- Cu2FeGeS4 in I-42m, neutral Fe-on-Ge antisite, 32-atom cell: HSE06 (remark: not the ground state) net spin magnetisation per cell 20 μ_B, maximum local spin moment 3.772 μ_B
- 1T-hafnium diselenide in P$\bar{3}$m1, two-dimensional crystal, 2-layer stack: LDA calculated E$_{gap}$ 0.23 eV [expt.: bulk HfSe2 (1T octahedral layered, P-3m1): band gap 1.13 eV]
- ordered ZnSe$_{0.5}$Te$_{0.5}$ in P3m1, (11$\bar{2}$0) slab, 8.3 Å slab: PBE CBM depth below vacuum 3.50 eV
- Hf$_2$ZrCN$_2$ in I4mm, (110) slab, 9.1 Å slab: PBEsol surface energy σ 1.73 J m⁻²
- TiWGa$_6$ in C2/m, (010) slab, 7.6 Å slab: PET-MAD-S 1.6 (machine-learned potential) surface energy σ 1.47 J m⁻²
- TiNbSi$_4$ in P2$_1$/m, (010) slab, 3.6 Å slab: PBEsol density of states within about 0.2 eV of the Fermi energy 0.627 states/eV per atom
- B1 magnesium selenide, (110) slab, 7.8 Å slab: PBE average nearest-neighbour interatomic distance 2.584 angstrom, geometric slab thickness excluding atomic radii 6.169 angstrom, shortest interatomic distance 2.558 angstrom
- SnSi4Ge5 in Cm, As substituting for Ge (next to 4 Si), 1 in 15: PBEsol (remark: doubtful) b-axis length 20.04 angstrom
- Al in Fm-3m, neutral Al interstitial, 36-atom cell: PBEsol density of states within about 0.4 eV of the Fermi energy 0.422 states/eV per atom
- Hf$_3$CN$_2$ in Immm: PBEsol average distance between C and its 6 nearest neighbours 2.255 angstrom
- Ti$_2$IrNiSi$_2$ in P2$_1$/m: PBEsol (remark: doubtful: it includes the strain energy of another functional's geometry) E$_{form}$ -0.95 eV atom⁻¹
- SrTaNO$_2$ in Pmc2$_1$, (010) slab, 17.2 Å slab: PBEsol valence band maximum below the vacuum level 5.56 eV
- SnSeS in Imma, (110) slab, 8.0 Å slab: PBEsol calculated direct gap E$_g$,dir 0.683 eV
- ordered In$_{0.6}$Ga$_{0.4}$P$_{0.8}$As$_{0.2}$ in R3m, (11$\bar{2}$0) slab, 4.1 Å slab: PBE valence band maximum below the vacuum level 5.44 eV
- ordered In$_{0.5}$Ga$_{0.5}$S$_{0.5}$Se$_{0.5}$ in P6$_3$mc, two-dimensional crystal, 2-layer stack: HSE06@PBE calculated direct gap E$_g$,dir 1.982 eV
- CdZn4S5 in R3m, (11-20) surface, 7.7 Å film: PET-MAD-S 1.6 (machine-learned potential) surface energy σ 0.47 J m⁻²
- GeSb$_2$Se$_2$Te$_2$, neutral Ge vacancy (VGe) in a sheet, 28-atom cell, μ$_i$ = μ$_i$(pure element): r²SCAN+rVV10 (remark: doubtful: it includes the strain energy of another functional's geometry) defect formation enthalpy ΔH$_f$ 0.44 eV
- VNiSi in F-43m, (110) surface, 3.8 Å film: PBEsol average nearest-neighbour interatomic distance 2.247 angstrom, geometric slab thickness excluding atomic radii 1.952 angstrom, shortest interatomic distance 2.206 angstrom
- Li$_3$Al$_2$ in R$\bar{3}$m, (0001) slab, 14.1 Å slab: r2SCAN (remark: doubtful: it includes the strain energy of another functional's geometry) surface energy σ 2.09 J m⁻²
- LiTi$_2$O$_4$ in Imm2: PBE+U density of states within about 0.4 eV of the Fermi energy 0.203 states/eV per atom
- FeAl in Pm-3m: PBE volume 11.9 Å3/atom [expt.: volume 12.32 Å³/atom (diffraction)]
- ZrTi$_2$GeO$_8$ in Pm, neutral Ge-on-Ti antisite (GeTi) (site 2 of 2), 24-atom cell, μ$_i$ = μ$_i$(pure element): PBEsol defect formation enthalpy ΔH$_f$ 4.44 eV
- ordered Mg$_{0.4}$Zn$_{0.6}$O in Cm, Li at the Zn position (LiZn) (site 3 of 3), 1/9 substitution: PBEsol (remark: doubtful: it relaxed to a cell whose proportions differ from the given one's by over 8%) net spin magnetisation per cell 0.264 μ_B, maximum local spin moment 0.029 μ_B
- Cs$_6$AuCuO$_2$ in P$\bar{6}$m2, neutral O vacancy (VO), supercell of 30 atoms: HSE06 calculated max. energy gap near E$_F$ 1.702 eV, calculated energy separation between the highest filled and lowest empty states 0.434 eV, net spin magnetisation per cell 2 μ_B, maximum local spin moment 0.049 μ_B
- CdSnHg2Te2S2 in P4/mmm: PBEsol volume 24.8 Å3/atom
- ordered W$_{0.5}$Mo$_{0.5}$Se$_2$ in Pmma: rev-vdW-DF2 calculated max. energy gap near E$_F$ 0.748 eV, calculated energy separation between the highest filled and lowest empty states 0.748 eV [expt.: W0.5Mo0.5Se2 (monolayer, P63/mmc): optical gap 1.63 eV (monolayer, 12 K, photoluminescence)]
- Si$_2$CGe in P3m1: r2SCAN density of states within about 0.4 eV of the Fermi energy 0.183 states/eV per atom
- ordered Zr$_{0.5}$Ti$_{0.5}$Si in P2$_1$/m, (010) slab, 5.5 Å slab: revPBE density of states within about 0.2 eV of the Fermi energy 0.516 states/eV per atom
- ordered Sn$_{0.5}$Si$_{0.5}$O$_2$ in Cmmm, (010) slab, 9.7 Å slab: HSE06@PBE CBM depth below vacuum 5.24 eV
- GaTaC2 in R3m: PBE0@PBE calculated E$_{gap}$ 1.96 eV
- indium(I) bromide (InBr) in Cmcm, two-dimensional crystal, 3-layer stack: SCAN CBM depth below vacuum 3.10 eV
- InGa$_4$AlN$_6$ in Cm, C at the N position (CN) (site 3 of 4), 1/18 substitution: r2SCAN net spin magnetisation per cell 1 μ_B, maximum local spin moment 0.288 μ_B